Computed values

tetragonal IrYSi3 (space group #107) was studied in DFT (r2SCAN), where its plasma energy ħω_p equals 4.2 eV, its vF,rms equals 0.69 ×10⁶ m/s, its N_↑(EF) + N_↓(EF) equals 0.24 per eV per atom, its λ equals 0.41, its λtr equals 0.40 and its λtr-weighted median phonon energy equals 16 meV. Within DFT (r2SCAN), tetragonal Zn2PtMg (space group #139) is found to have an ωp (E ∥ a) of 7.3 eV and an ωp (E ∥ c) of 5.4 eV. Zr3RhIrIn3 (space group P-6) was studied in PBEsol with spin–orbit coupling, where its ωp (E ∥ a) equals 2.2 eV and its ωp (E ∥ c) equals 4.4 eV. Within DFT (r2SCAN), BaAuZn2Ge (space group I4mm) is found to have a plasma energy ħω_p of 4.9 eV, a vF,rms of 0.78 ×10⁶ m/s, a N_↑(EF) + N_↓(EF) of 0.33 per eV per atom, a λ of 0.47, a λtr of 0.47 and a λtr-weighted median phonon energy of 8.5 meV. tetragonal In5Hf2 (space group #127) was studied in DFT (r2SCAN), where its plasma energy ħω_p equals 3.4 eV, its vF,rms equals 0.49 ×10⁶ m/s, its ħω_ln equals 12 meV, its λ-weighted rms phonon frequency √⟨ω²⟩ equals 14 meV, its electron-phonon coupling constant λ times mean square phonon energy equals 53 meV² and its phonon energy at which the cumulative electron-phonon coupling λ(ω) reaches half its total equals 13 meV. Within DFT (r2SCAN), hexagonal SnInZr4C2 (space group #187) is found to have an ωp (E ∥ a) of 4.3 eV and an ωp (E ∥ c) of 2.7 eV. monoclinic ordered TiGe0.25Si0.75 (space group #11) was studied in DFT (r2SCAN), where its plasma energy ħω_p equals 2.3 eV, its vF,rms equals 0.36 ×10⁶ m/s, its ħω_ln equals 28 meV, its λ-weighted rms phonon frequency √⟨ω²⟩ equals 32 meV, its electron-phonon coupling constant λ times mean square phonon energy equals 130 meV² and its phonon energy at which the cumulative electron-phonon coupling λ(ω) reaches half its total equals 29 meV. Within PBEsol with spin–orbit coupling, trigonal PdNi2Sb6 (space group #162) is found to have a plasma energy ħω_p of 3.5 eV, a vF,rms of 0.52 ×10⁶ m/s, a ħω_ln of 12 meV, a λ-weighted rms phonon frequency √⟨ω²⟩ of 15 meV, an electron-phonon coupling constant λ times mean square phonon energy of 57 meV² and a phonon energy at which the cumulative electron-phonon coupling λ(ω) reaches half its total of 12 meV. Within DFT (r2SCAN), CaC2-type LuC2 is found to have a plasma energy ħω_p of 7.4 eV, a vF,rms of 1.10 ×10⁶ m/s, a ħω_ln of 21 meV, a λ-weighted rms phonon frequency √⟨ω²⟩ of 46 meV, an electron-phonon coupling constant λ times mean square phonon energy of 1300 meV² and a phonon energy at which the cumulative electron-phonon coupling λ(ω) reaches half its total of 13 meV. tetragonal CuZr2Sb3 (space group #115) was studied in DFT (r2SCAN), where its plasma energy ħω_p equals 3.6 eV, its vF,rms equals 0.53 ×10⁶ m/s, its N_↑(EF) + N_↓(EF) equals 0.39 per eV per atom, its λ equals 0.37, its λtr equals 0.41 and its λtr-weighted median phonon energy equals 13 meV. orthorhombic Au2Sr (space group #74) was studied in PBEsol with spin–orbit coupling, where its ωp (E ∥ a) equals 5.0 eV, its b-axis plasma energy equals 3.9 eV and its ωp (E ∥ c) equals 4.5 eV. Within DFT (r2SCAN), orthorhombic CuSc3O (space group #63) is found to have an ωp (E ∥ a) of 2.8 eV, a b-axis plasma energy of 1.5 eV and an ωp (E ∥ c) of 2.5 eV. Within DFT (r2SCAN), Y3Mg3RhCuZn (space group P-6) is found to have an ωp (E ∥ a) of 2.9 eV and an ωp (E ∥ c) of 4.7 eV. SrPd4B (space group Pnma) was studied in DFT (r2SCAN), where its plasma energy ħω_p equals 3.3 eV, its vF,rms equals 0.51 ×10⁶ m/s, its N_↑(EF) + N_↓(EF) equals 0.26 per eV per atom, its λ equals 0.20, its λtr equals 0.19 and its λtr-weighted median phonon energy equals 13 meV. Within DFT (r2SCAN), hexagonal GaAuV4C2 (space group #187) is found to have a plasma energy ħω_p of 3.3 eV, a vF,rms of 0.34 ×10⁶ m/s, a ħω_ln of 28 meV, a λ-weighted rms phonon frequency √⟨ω²⟩ of 39 meV, an electron-phonon coupling constant λ times mean square phonon energy of 400 meV² and a phonon energy at which the cumulative electron-phonon coupling λ(ω) reaches half its total of 31 meV. tetragonal Ga4La3Cl (space group #140) was studied in DFT (r2SCAN), where its ωp (E ∥ a) equals 2.5 eV and its ωp (E ∥ c) equals 2.8 eV. Within DFT (r2SCAN), delta′-NbN (space group #194) is found to have a plasma energy ħω_p of 3.1 eV, a vF,rms of 0.48 ×10⁶ m/s, a N_↑(EF) + N_↓(EF) of 0.17 per eV per atom, a λ of 0.18, a λtr of 0.18 and a λtr-weighted median phonon energy of 32 meV. Experiment gives NbN (Fm-3m) a plasma energy of 9.15 eV (film, Drude-Lorentz fit to a published dielectric function) and an electron–phonon coupling constant of 0.906 (by McMillan's formula). tetragonal Co2YB2 (space group #139) was studied in DFT (r2SCAN), where its plasma energy ħω_p equals 4.3 eV, its vF,rms equals 0.54 ×10⁶ m/s, its N_↑(EF) + N_↓(EF) equals 0.29 per eV per atom, its λ equals 0.23, its λtr equals 0.24 and its λtr-weighted median phonon energy equals 26 meV. hexagonal SnAuY (space group #186) was studied in DFT (r2SCAN), where its plasma energy ħω_p equals 1.5 eV, its vF,rms equals 0.41 ×10⁶ m/s, its ħω_ln equals 10 meV, its λ-weighted rms phonon frequency √⟨ω²⟩ equals 13 meV, its electron-phonon coupling constant λ times mean square phonon energy equals 18 meV² and its phonon energy at which the cumulative electron-phonon coupling λ(ω) reaches half its total equals 9.6 meV. Sc2Zr2N3 (space group C2/m) was studied in DFT (r2SCAN), where its plasma energy ħω_p equals 3.0 eV, its vF,rms equals 0.40 ×10⁶ m/s, its N_↑(EF) + N_↓(EF) equals 0.30 per eV per atom, its λ equals 0.32, its λtr equals 0.32 and its λtr-weighted median phonon energy equals 31 meV. Within DFT (r2SCAN), antiperovskite InLu3N is found to have a plasma energy ħω_p of 3.4 eV, a vF,rms of 0.49 ×10⁶ m/s, a N_↑(EF) + N_↓(EF) of 0.37 per eV per atom, a λ of 0.22, a λtr of 0.24 and a λtr-weighted median phonon energy of 15 meV. Within DFT (r2SCAN), L21 InCu2Y is found to have a plasma energy ħω_p of 5.0 eV, a vF,rms of 0.70 ×10⁶ m/s, a ħω_ln of 11 meV, a λ-weighted rms phonon frequency √⟨ω²⟩ of 13 meV, an electron-phonon coupling constant λ times mean square phonon energy of 65 meV² and a phonon energy at which the cumulative electron-phonon coupling λ(ω) reaches half its total of 11 meV. Within PBEsol with spin–orbit coupling, hexagonal PtBa (space group #194) is found to have a plasma energy ħω_p of 2.0 eV, a vF,rms of 0.45 ×10⁶ m/s, a N_↑(EF) + N_↓(EF) of 0.23 per eV per atom, a λ of 0.13, a λtr of 0.13 and a λtr-weighted median phonon energy of 7.3 meV. Within DFT (r2SCAN), orthorhombic ZrP2 (space group #62) is found to have a plasma energy ħω_p of 2.3 eV, a vF,rms of 0.53 ×10⁶ m/s, a N_↑(EF) + N_↓(EF) of 0.12 per eV per atom, a λtr of 0.18, a λtr-weighted median phonon energy of 30 meV and a ħω_ph at 50% of cumulative ρ(77 K) of 18 meV. rhombohedral InBi2Se4 (space group #166) was studied in PBEsol with spin–orbit coupling, where its plasma energy ħω_p equals 3.4 eV, its vF,rms equals 0.38 ×10⁶ m/s, its ħω_ln equals 7.3 meV, its λ-weighted rms phonon frequency √⟨ω²⟩ equals 8.8 meV, its electron-phonon coupling constant λ times mean square phonon energy equals 200 meV² and its phonon energy at which the cumulative electron-phonon coupling λ(ω) reaches half its total equals 7.4 meV. Within DFT (r2SCAN), tetragonal Ga4Sr (space group #139) is found to have a plasma energy ħω_p of 4.8 eV, a vF,rms of 1.03 ×10⁶ m/s, a ħω_ln of 11 meV, a λ-weighted rms phonon frequency √⟨ω²⟩ of 15 meV, an electron-phonon coupling constant λ times mean square phonon energy of 75 meV² and a phonon energy at which the cumulative electron-phonon coupling λ(ω) reaches half its total of 12 meV. Within PBEsol with spin–orbit coupling, tetragonal Pt5ScSi (space group #123) is found to have a plasma energy ħω_p of 4.0 eV, a vF,rms of 0.47 ×10⁶ m/s, a N_↑(EF) + N_↓(EF) of 0.42 per eV per atom, a λ of 0.19, a λtr of 0.20 and a λtr-weighted median phonon energy of 13 meV. tetragonal V5SiB2 (space group #140) was studied in DFT (r2SCAN), where its ωp (E ∥ a) equals 3.0 eV and its ωp (E ∥ c) equals 3.3 eV. Within DFT-PBEsol, tetragonal Co3Fe (space group #123) is found to have a Drude plasma energy ħω_p in the majority-spin channel of 5.1 eV, a majority-spin density of states at the Fermi level of 0.19 per eV per atom, a λ (majority spin) of 0.13, a majority-spin transport electron-phonon coupling constant of 0.10, a minority-spin plasma energy of 4.2 eV and a minority-spin DOS at EF of 0.88 per eV per atom. cubic ordered W0.5Mo0.5 (space group #227) was studied in PBEsol with spin–orbit coupling, where its plasma energy ħω_p equals 7.1 eV, its vF,rms equals 0.81 ×10⁶ m/s, its N_↑(EF) + N_↓(EF) equals 0.45 per eV per atom, its λ equals 0.32, its λtr equals 0.32 and its λtr-weighted median phonon energy equals 21 meV. Within DFT (r2SCAN), orthorhombic NiLuGe2 (space group #63) is found to have a plasma energy ħω_p of 4.8 eV, a vF,rms of 0.64 ×10⁶ m/s, a N_↑(EF) + N_↓(EF) of 0.36 per eV per atom, a λ of 0.51, a λtr of 0.52 and a λtr-weighted median phonon energy of 12 meV. hexagonal Cu2Pt3Ba (space group #191) was studied in PBEsol with spin–orbit coupling, where its ωp (E ∥ a) equals 2.9 eV and its ωp (E ∥ c) equals 3.0 eV.